Computed values

compound; space group; system; theory; remark; result; experiment
GaPtSrBa; R3m, No. 160; -; DFT (r2SCAN); doubtful: two programs disagree under PBEsol; cell parameter along the c axis 25.29 Å; -
ilmenite-type lithium niobate; -; (11-20) in-plane biaxial strain of +1%; hybrid DFT (HSE06); -; "cell parameter along the c axis 14.43 Å; crystal density 4.345 g/cm³; mean nearest-neighbor separation 1.927 Å; shortest center-to-vertex distance in the O coordination polyhedron 1.871 Å; distance from oxygen to the furthest atom in its first coordination sphere 2.305 Å; lattice strain perpendicular to the (11-20) planes -0.594 %"; "unstrained LiNbO3 (R-3): a = 5.212, c = 14.356 Å (powder, Powder X-ray Rietveld refinement); unstrained LiNbO3 (R3c): density = 4.64 g/cm³ (298 K)"
Tl2MgSiTe4; I-42m, No. 121; uniaxial strain ε = +3% along [100]; hybrid DFT (HSE06); -; "cell parameter along the c axis 6.998 Å; crystal density 6.142 g/cm³; mean nearest-neighbor separation 2.809 Å; shortest center-to-vertex distance in the Mg coordination polyhedron 2.817 Å; distance from magnesium to the furthest atom in its first coordination sphere 2.817 Å; ⟨ε_⊥⟩ -0.760 %"; -
ordered AlP0.25Sb0.75; R3m, No. 160; -; DFT (r2SCAN); doubtful: two programs disagree under PBEsol; cell parameter along the c axis 41.69 Å; -
IrLiTl2Cl6; I4/m, No. 87; -; DFT-PBEsol; doubtful; cell parameter along the c axis 10.26 Å; -
MoW2Ta2; I4mm, No. 107; uniaxial strain ε = +1% along [100]; DFT (r2SCAN); -; "cell parameter along the c axis 16.06 Å; crystal density 16.50 g/cm³; mean nearest-neighbor separation 2.760 Å; shortest center-to-vertex distance in the W coordination polyhedron 2.728 Å; distance from tungsten to the furthest atom in its first coordination sphere 3.264 Å; ⟨ε_⊥⟩ -0.286 %"; -
D022 NbAl3; I4/mmm; -1% uniaxial strain along [100]; DFT (r2SCAN); -; "cell parameter along the c axis 8.588 Å; crystal density 4.603 g/cm³; mean nearest-neighbor separation 2.702 Å; shortest center-to-vertex distance in the Nb coordination polyhedron 2.702 Å; distance from niobium to the furthest atom in its first coordination sphere 2.884 Å; ⟨ε_⊥⟩ 0.237 %"; "unstrained NbAl3 (DO22, I4/mmm): density = 4.5 g/cm³ (approximate); unstrained NbAl3 (D0_22, I4/mmm): a = 3.841, c = 8.609 Å"
B3N2P; I-4m2, No. 119; uniaxial strain ε = +3% along [100]; DFT-PBEsol; -; "cell parameter along the c axis 11.77 Å; crystal density 3.259 g/cm³; mean nearest-neighbor separation 1.672 Å; shortest center-to-vertex distance in the P coordination polyhedron 1.863 Å; distance from phosphorus to the furthest atom in its first coordination sphere 1.884 Å; ⟨ε_⊥⟩ -0.412 %"; -
tetragonal barium metaplumbate; I4/mcm, No. 140; (100) in-plane biaxial strain of +1%; DFT (r2SCAN); -; "cell parameter along the c axis 8.794 Å; crystal density 8.179 g/cm³; mean nearest-neighbor separation 2.292 Å; shortest center-to-vertex distance in the Ba coordination polyhedron 2.785 Å; distance from barium to the furthest atom in its first coordination sphere 3.038 Å; lattice strain perpendicular to the (100) planes -0.862 %"; unstrained BaPbO3 (perovskite, Pm-3m): density = 8.3 g/cm³
ordered Rb0.5K0.5AsF4; C2, No. 5; -; DFT (r2SCAN); doubtful: two programs disagree under PBEsol; cell parameter along the c axis 8.008 Å; -
YbCs2Cl4; I4/mmm, No. 139; P = 4.5 GPa; hybrid DFT (HSE06); -; "cell parameter along the c axis 16.44 Å; crystal density 4.381 g/cm³; change in cell volume -15.35 %"; -
ordered Cs0.5K0.25Rb0.25CaSb; I4mm, No. 107; uniaxial strain ε = -0.5% along [100]; DFT (r2SCAN); -; "cell parameter along the c axis 17.27 Å; crystal density 3.423 g/cm³; mean nearest-neighbor separation 3.386 Å; shortest center-to-vertex distance in the Ca coordination polyhedron 3.161 Å; distance from calcium to the furthest atom in its first coordination sphere 3.179 Å; ⟨ε_⊥⟩ 0.119 %"; -